## rhombohedral Pb2SeTe in R-3m
DFT-PBEsol results
calculated band-gap energy: 0.5 eV
measured: PbSe0.5Te0.5 (alloy, Fm-3m): band gap = 0.3 eV (300 K, optical gap)

## hcp Hf in P63/mmc
AM05 results
remark: without LO-TO splitting
ω_max(Γ): 103 cm-1

## Sr2CrMoO8 in I-4m2
MACE-MPA-0 (machine-learned potential) results
remark: without LO-TO splitting
ω_max(Γ): 883 cm-1

## hexagonal AuAgNi2In2 in P-6m2
PET-OMat-S (machine-learned potential) results
ΔH_f: 0.1 eV atom⁻¹

## cubic Sr2CoWS6 in Fm-3m
DFT-PBE results
mean atomic volume: 21 A^3/atom

## cubic Na4Br3Cl in Pm-3m, at 1 GPa
rev-vdW-DF2 results
harmonic mean of the directional hole effective masses: 0.986 mₑ

## vysotskite (PdS) in P42/m
RPBE results
mean atomic volume: 18 A^3/atom
measured: volume = 17.08 Å³/atom (diffraction)

## trigonal Si2GeSn in P3m1, +1.6% uniaxial strain along [11-20], other dimensions held
DFT-PBE results
electronic DOS in a window of about ±0.2 eV centered on the Fermi energy: 0.048 states/eV per atom
E(ε) − E(0): 2.296 meV per atom
σ (uniaxial, tension positive): 1.832 GPa